LuWOs2 (space group Pm-3m) | DFT (r2SCAN) | compression modulus 225 GPa
GdMg (space group P4/mmm, no. 123) | r2SCAN+rVV10 | compression modulus 42 GPa
PrNi<sub>2</sub>Ge<sub>2</sub> (space group I4/mmm, no. 139) | DFT (PBE) | compression modulus 111 GPa
HgTe (space group Pm-3n, no. 223) | r2SCAN+rVV10 | compression modulus 32 GPa [observed: HgTe (zincblende, F-43m): bulk modulus 43 GPa]
CsSb<sub>4</sub>O<sub>6</sub>I (space group P6/mmm, no. 191) | r2SCAN+rVV10 | compression modulus 32 GPa
Li<sub>3</sub>CaF<sub>5</sub> (space group Immm, no. 71) | DFT (r2SCAN) | compression modulus 73 GPa
YAsS (space group Pnma, no. 62) | DFT (r2SCAN) | compression modulus 88 GPa
akimotoite (MgSiO3) (space group R-3) | DFT (r2SCAN) | compression modulus 212 GPa [observed: bulk modulus 212 GPa (ilmenite, adiabatic)]
RbGeBr<sub>3</sub> (space group P4/mbm, no. 127) | r2SCAN+rVV10 | compression modulus 27 GPa
Tl<sub>2</sub>Pt<sub>3</sub>S<sub>4</sub> (space group P2/m, no. 10) | r2SCAN+rVV10 | compression modulus 67 GPa
Ta2WB2P2 (space group P63/mmc) | DFT (r2SCAN) | compression modulus 261 GPa
Nd<sub>2</sub>RuOs<sub>3</sub>B<sub>4</sub> (space group C2, no. 5) | DFT (PBE) | compression modulus 190 GPa
SiO<sub>2</sub> (space group R-3, no. 148) | DFT (r2SCAN) | compression modulus 12 GPa [observed: SiO2 (P42/mnm): bulk modulus 308 GPa (Brillouin scattering)]
NbBeB (space group P-6m2) | DFT (r2SCAN) | compression modulus 235 GPa
LiTa<sub>2</sub>WAu<sub>2</sub> (space group C2/m, no. 12) | DFT (r2SCAN) | compression modulus 152 GPa
TiBeGe (space group Pnma, no. 62) | DFT (r2SCAN) | compression modulus 135 GPa
TbFeH<sub>3</sub> (space group Pm-3m, no. 221) | DFT (PBE) | compression modulus 120 GPa
sulvanite-type Cu<sub>3</sub>VSe<sub>4</sub> | r2SCAN+rVV10 | compression modulus 43 GPa
YMgSi (space group Pnma) | DFT (r2SCAN) | compression modulus 74 GPa
NbFeAs (space group F-43m, no. 216) | DFT (PBE) | compression modulus 188 GPa
LiAl2B6 (space group P6/mmm) | DFT (PBE) | compression modulus 174 GPa
C15 MgCu<sub>2</sub> | DFT (r2SCAN) | compression modulus 104 GPa [observed: bulk modulus 87.99 GPa (298 K, adiabatic)]
TiNiAs (space group P6<sub>3</sub>mc, no. 186) | DFT (r2SCAN) | compression modulus 144 GPa
Nb<sub>5</sub>Ge<sub>3</sub> (space group I4/mcm, no. 140) | DFT (r2SCAN) | compression modulus 190 GPa
InGa<sub>3</sub>O<sub>3</sub>N<sub>2</sub> (space group P6<sub>3</sub>mc, no. 186) | DFT (r2SCAN) | compression modulus 192 GPa
β-HgO<sub>2</sub> | r2SCAN+rVV10 | compression modulus 65 GPa
Nb<sub>2</sub>RuB<sub>2</sub> (space group P4/mbm, no. 127) | DFT (r2SCAN) | compression modulus 283 GPa
MgZn2-type KAu<sub>2</sub> | DFT (r2SCAN) | compression modulus 62 GPa
V<sub>6</sub>SnSi (space group Pm-3, no. 200) | DFT (PBE) | compression modulus 175 GPa
Rb<sub>2</sub>LiLaBr<sub>6</sub> (space group Fm-3m, no. 225) | DFT (r2SCAN) | compression modulus 18 GPa
GdSc<sub>2</sub>B<sub>6</sub> (space group P6/mmm, no. 191) | DFT (r2SCAN) | compression modulus 181 GPa
MnO<sub>2</sub> (space group P-31m, no. 162) | r2SCAN+U | compression modulus 239 GPa [observed: MnO2 (pyrolusite, P42/mnm): bulk modulus 260 GPa (isothermal)]